formula  space group  case  method  remark  result  experimental value
Na3SbO3  I-43m  Sn-on-Sb substitution  HSE  further charges may be stable  (0/-) charge transition level above the VBM 1.84 eV; (0/-) charge transition level below the CBM 2.25 eV  -
ordered Ga0.5Al0.5P  R3m  Si-on-Ga substitution  HSE  -  (+/0) charge transition level above the VBM 2.21 eV; (+/0) charge transition level below the CBM 0.05 eV  -
(112)-oriented ordered Sr0.8Ca0.2Te surface  I4/mmm  outermost layer SrTe, subsurface SrTe and CaTe  r2SCAN+rVV10  -  surface energy γ 0.52 J/m2  -
majindeite (Mg2Mo3O8)  -  Dy-on-Mg substitution, on the 2b lattice site, (x, y, z) = (1/3, 2/3, 0.44)  HSE  further charges may be stable; 4f levels left out  (+/0) charge transition level above the VBM 2.47 eV; (+/0) charge transition level below the CBM 0.52 eV  -
(111)-oriented Ca3MnN3 surface  Cmcm  outermost layer Ca, subsurface Ca and N  r²SCAN  -  outward relaxation of surface Ca atoms relative to the slab center -0.16 angstrom  -
lead zirconium oxide (PbZrO3)  Amm2  -  r²SCAN  -  atomic volume 14.7 Å³/atom  volume 14.36 Å³/atom (diffraction)
alpha-magnesium pyrovanadate  P2_1/c  Li-on-Mg substitution, Wyck. 4e, frac. coords [0.31, 0.11, 0.18]  r2SCAN with HSE06 band edges  -  300 K emission peak width (FWHM) for capture of a CBM electron by the 0 charge state 0.63 eV  -
NaAuBr4  P2_1/c  -  r2SCAN+rVV10  -  electron affinity of the monolayer 5.66 eV; layer thickness z_max − z_min from atomic coordinates 3.39 angstrom; bulk layer spacing d 5.90 angstrom; closest interlayer contact distance 3.57 angstrom  -
ordered GeTe0.5Se0.5  Pm  N-on-Se substitution, under the most favorable growth conditions for the defect  r2SCAN+rVV10 with HSE06 band edges  -  E_f(q = 0, E_F = E_VBM) 1.86 eV; E_f(q = -1, E_F = E_VBM) 1.86 eV  -
(110)-oriented Ti6Ga2C surface  Fm-3m  outermost layer a half-occupied layer of Ti, subsurface Ti2Ga2C  r²SCAN  -  WF 3.64 eV  -
(110)-oriented Ti6Ga2O surface  Fm-3m  outermost layer 2 Ti, subsurface Ti2Ga2O  r²SCAN  -  WF 3.50 eV  -
cubic inverse perovskite Ca3GeO  -  neutral O vacancy, O-rich limit  r²SCAN  -  defect formation energy without geometry optimisation 7.46 eV; change in total magnetization 0.0 μB  -
(331)-oriented BiAlO4 surface  Cmmm  outermost layer O, subsurface BiAlO2  r²SCAN  -  surface energy γ 0.96 J/m2  -
Ba2RuIrSi2  P-4m2  -  r2SCAN+rVV10  -  saturation magnetization 0.048 T; DOS spin polarization at E_F 46 %  -
beta-gallia  -  defect pair of an O vacancy and a C-on-O substitution  HSE  -  complex binding energy (positive if bound) for (C_O–V_O)^2+ from C_O^0 + V_O^2+ 0.56 eV; complex binding energy (positive if bound) for (C_O–V_O)^0 from C_O^0 + V_O^0 0.49 eV; complex binding energy (positive if bound) for (C_O–V_O)^2- from C_O^2- + V_O^0 0.68 eV  -
Ba2FeWO6  Immm  -  r2SCAN+U  -  atomic volume 13.6 Å³/atom  Ba2FeWO6 (I4/mmm): volume 13.38 Å³/atom (diffraction)